Computed values

(100)-oriented tetragonal Ta4Rh5 surface [I4/mmm, no. 139], 12.6 Å thick film by r2SCAN+SOC => electron work function 4.3 eV
(0001)-oriented rhombohedral Mg4Cu2Zn surface [R-3m, no. 166], 14.1 Å thick film by r²SCAN => electron work function 3.3 eV
(100)-oriented monoclinic In2S3 surface [P2_1/m, no. 11], 12.4 Å thick film by HSE => calculated energy gap 1.9 eV; vs observed: bulk In2S3 (beta, tetragonal, I41/amd): band gap 2.0 eV (single crystal, optical absorption)
BaCu8P4 [P-1], (100) surface, 10.1 Å film by r²SCAN => electron work function 4.6 eV
(110)-oriented tetragonal FePd2Zn surface [P4/mmm, no. 123], 3.9 Å thick film by HSE12s => calculated energy gap 0.0 eV
(110)-oriented orthorhombic Tl2Cu2SnSe4 surface [Fmm2, no. 42], 4.0 Å thick film by GGA-PBEsol => E_surf 0.3 J m-2
rhombohedral GaBSb2 [R3m, no. 160], V_Sb× defect (next to 1 B and 3 Ga), 28-atom cell, chemical potentials of the pure elements by rev-vdW-DF2 (remark: doubtful: it includes the strain energy of another functional's geometry) => formation energy E_f 0.1 eV
orthorhombic La2Cu4Ga3Sn [C222, no. 21], Si_Ga defect (5-fold site), 1 out of 9 by PET-OMAD-S (machine-learned potential) => substitution energy -0.6 eV